Computed values

monoclinic Na5H4F (C2/m) by LDA => calculated band gap 3.49 eV
hexagonal LaScCu4(10-10) surface (P6/mmm), 7.3 Å thick film by HSE06 => calculated band gap 0.00 eV
Mg2CdZnSe4 (Cm), (010) surface, 6.3 Å film by HISS => calculated band gap 3.63 eV
monoclinic KAuS3(001) surface (C2/c), 10.3 Å thick film by HISS => calculated band gap 3.31 eV
rhombohedral SrCaNI (R-3m) by HSE06 => calculated band gap 3.11 eV
orthorhombic AlGa2N3(100) surface (Cmc21), 14.2 Å thick film by HSE06@PBE => calculated band gap 3.63 eV; vs experimental value: AlGa2N3 (alloy, P63mc): band gap = 4.09 eV (film, photoluminescence peak)
In3AlAs2Sb2 (P3m1), (11-20) surface, 4.4 Å film by r2SCAN => calculated band gap 1.87 eV
orthorhombic RuWNiCuAl4 (Fmm2) by HISS+SOC => calculated band gap 0.00 eV
Ru2CuAl3 (P4/mmm) by HSE06 => calculated band gap 0.00 eV
rhombohedral InNiO3 (R3c) by HISS => calculated band gap 0.00 eV
SrScP, (100) film, about 10 Å thick (on the ordered crystal's own axes), with Y for the outermost Sc by HSE06 => calculated band gap 0.00 eV
ScMoC2, thin film exposing the (11-20) face, ≈8-Å-thick layer with the outermost Sc substituted by Hf, indices in the ordered crystal's lattice basis by r2SCAN => calculated band gap 0.00 eV
Lu2TlF7 (Cmmm) by HISS => calculated band gap 7.04 eV
monoclinic Ta3Nb2W5 (P2/m) by vdW-DF-C09 => calculated band gap 0.00 eV
orthorhombic MnFe2Co8Ni(010) surface (Cmm2), 15.7 Å thick film by HSE12 => calculated band gap 0.00 eV
tetragonal YMnGe(101) surface (P4/nmm), 10.3 Å thick film by HSE06 => calculated band gap 0.00 eV
monoclinic Mg3ZnW4N8 (C2/m) by GW (G0W0 from r2SCAN) => calculated band gap 1.27 eV
rhombohedral La2PTe(11-20) surface (R3m), 4.2 Å thick film by BEEF-vdW => calculated band gap 0.00 eV
orthorhombic CaAgTl2Al (F222) by PBEsol => calculated band gap 0.00 eV
tetragonal MgZn2Te3(100) surface (I-4m2), 8.7 Å thick film by HSE06 => calculated band gap 2.81 eV
Sr2Cu3S5 (Immm) by HSE06 => calculated band gap 0.00 eV
MgRh2, thin film exposing the (10-10) face, approximately 13 Å thick, with Al on the outermost Mg sites by HSE12s => calculated band gap 0.00 eV
Pt2Cu (Cmcm), (001) surface, 9.7 Å film by PBEsol => calculated band gap 0.00 eV
PbO2 (Pnnm), (001) surface, 8.5 Å film by HSE06 => calculated band gap 1.01 eV; vs experimental value: bulk PbO2 (β, P42/mnm): optical gap = 1.7 eV
KRbSn2O3 (R-3m) by PBEsol => calculated band gap 0.91 eV
rhombohedral Sb2S2Te (R3m), two-dimensional (2D) nanosheet, 1-layer by HSE06+D3(BJ) => calculated band gap 1.37 eV
hexagonal NbNi3(0001) surface (P63/mmc), 6.4 Å thick film by HSE06 => calculated band gap 0.00 eV
monoclinic PdSnTeSe3 (P21) by r2SCAN => calculated band gap 0.00 eV
hexagonal MgIn2As2 (P63/mmc) by HSE12s => calculated band gap 0.00 eV
cubic AuZnGe (F-43m) by optPBE-vdW => calculated band gap 0.00 eV
tetragonal Hf4Ru3Ir(100) surface (I4/mmm), 9.1 Å thick film by HSE06 => calculated band gap 0.00 eV
tetragonal MgY8S4(101) surface (I4/m), 11.0 Å thick film by LDA => calculated band gap 0.00 eV